First-principles data

When CoPtSc2 (Fm-3m) is calculated with DFT-r2SCAN, the reflectance (450 nm) is 38 %, the reflectance (550 nm) is 47 %, the reflectance (633 nm) is 52 % and the reflectance (650 nm) is 53 %.
We ran DFT-r2SCAN on BaZn3 (Pmmn) and found that its mean Bader basin volume (Ba) is 31.4 Å³ and its mean Bader basin volume (Zn) is 22.0 Å³.
We ran r2SCAN+rVV10 on AlGaMnSe4 (I-4) and found that its mean spins with what they induce (Mn) is 5 μB.
We ran DFT-r2SCAN on FeRu2Al3 (P4/mmm) and found that its magnetic moment is 0.0 μB/atom.
We ran DFT-r2SCAN on Au3Ga4IrY2 (P-4m2) and found that its volume is 19 Å³/atom.
When LaSb2Zn2 (P-3m1) is calculated with r2SCAN+rVV10, the formation energy is -0.6 eV/atom.
We ran DFT-r2SCAN on BO2SeY (Cmc21) and found that its elastic constant (C44) is 46.8 GPa, its elastic constant (C55) is 19.2 GPa and its elastic constant (C66) is 0.8 GPa.
When B2CaLaPt8 (P6/mmm) is calculated with DFT-r2SCAN, the plasma frequency is 3.85 eV, the rms Fermi velocity is 5.43 ×10⁵ m/s, the resistivity times mean free path is 20.2 ×10⁻¹⁶ Ω m², the lowest plasma frequency is 2.99 eV, the highest plasma frequency is 5.16 eV and the resistivity times mean free path along best axis is 12.2 ×10⁻¹⁶ Ω m².
When ZnTiN2 (zinc titanium nitride) (P3m1) is calculated with DFT-HSE06, the calculated band gap is 2.1 eV.
When GaRh2SiSr (P4/nmm) is calculated with DFT-r2SCAN, the states at the Fermi level is 0.39 per eV per atom.
We ran DFT-r2SCAN on ZnAl2Se4 (zinc aluminum selenide) (I-42m) and found that its volume is 24 Å³/atom. In experiments on ZnAl2Se4 (I-4), the volume is 23.58 Å³/atom (diffraction).
When Na4P2PdS8 (P-1) is calculated with DFT-r2SCAN, the field gradient Vzz (P) is 1.80 ×10²¹ V/m² and the field gradient's asymmetry (P) is 0.40.
When AsIrLa4Se2 (P2/m) is calculated with r2SCAN+rVV10, the elastic constant (C44) is 23.8 GPa, the elastic constant (C55) is 47.7 GPa, the elastic constant (C66) is 19.8 GPa, the elastic constant (C15) is -19.0 GPa, the elastic constant (C25) is 12.7 GPa and the elastic constant (C35) is -5.0 GPa.
We ran DFT-r2SCAN on AcCu2GeSi (I4mm) and found that its reflectance (450 nm) is 46 %, its reflectance (550 nm) is 46 %, its reflectance (633 nm) is 46 % and its reflectance (650 nm) is 46 %.
We ran DFT-r2SCAN on AuGaMg4 (P4/mmm) and found that its interband ε2 (0.5 eV) is 70, its interband ε2 (0.75 eV) is 59, its interband ε2 (1 eV) is 45, its interband ε2 (1.25 eV) is 24, its interband ε2 (1.5 eV) is 14 and its interband ε2 (2 eV) is 7.7.
When NaTa3O8 (Ibam) is calculated with DFT-r2SCAN, the hole mass (along c) is 0.53 m_e, the hole mass (along b) is 5.6 m_e and the hole mass (along a) is 5.8 m_e.
We ran r2SCAN+rVV10 on the 151Eu Mössbauer spectrum of Eu4Bi3 (I-43d) and found that its isomer shift against EuF3 (Eu) is -9.1 mm/s, its quadrupole coupling (Eu) is -4.37 mm/s and its field gradient Vzz (Eu) is -3.47 ×10²¹ V/m².
We ran DFT-r2SCAN on Ba2CaSr4 (C2/m) and found that its mean Bader basin volume (Ba) is 56.6 Å³, its mean Bader basin volume (Sr) is 55.5 Å³ and its mean Bader basin volume (Ca) is 71.1 Å³.
We ran r2SCAN+rVV10 on the 155Gd Mössbauer spectrum of CsGdPo2 (R-3m) and found that its isomer shift against a source in SmPd3 (Gd) is 0.54 mm/s, its quadrupole coupling (Gd) is 0.26 mm/s, its field gradient Vzz (Gd) is 0.60 ×10²¹ V/m² and its field gradient's asymmetry (Gd) is 0.13.
When Pb2S8Zr3 (C2/m) is calculated with r2SCAN+rVV10, the electrons per atom (filled shells, Pb 6s) is 1.9, the band centre from the valence band top (filled shells, Pb 6s) is -6.78 eV, the electrons per atom (filled shells, Pb 6p) is 1.4, the electrons per atom (filled shells, Zr 4d) is 2.6, the electrons per atom (filled shells, S 3p) is 4.7 and the band centre from the valence band top (filled shells, S 3p) is -2.34 eV.
We ran DFT-r2SCAN on Ti2FeCu (Fm-3m) and found that its Curie temperature is 823 K, its mean field temperature is 964 K, its Curie Weiss temperature is 964 K and its magnon bandwidth is 358 meV.
We ran DFT-r2SCAN on La2Ag4ZnAl3 (P-4m2) and found that its states at the Fermi level is 0.71 per eV per atom.
When Ti4GeC2Sb (P-6m2) is calculated with DFT-r2SCAN, the reflectance (450 nm) is 41 %, the reflectance (550 nm) is 49 %, the reflectance (633 nm) is 48 % and the reflectance (650 nm) is 50 %.
When Ba2Ca2Bi3 (C2/m) is calculated with r2SCAN+rVV10, the elastic constant (C44) is 21.2 GPa, the elastic constant (C55) is 15.2 GPa, the elastic constant (C66) is 18.0 GPa, the elastic constant (C15) is -9.9 GPa, the elastic constant (C25) is 2.8 GPa and the elastic constant (C35) is -2.1 GPa.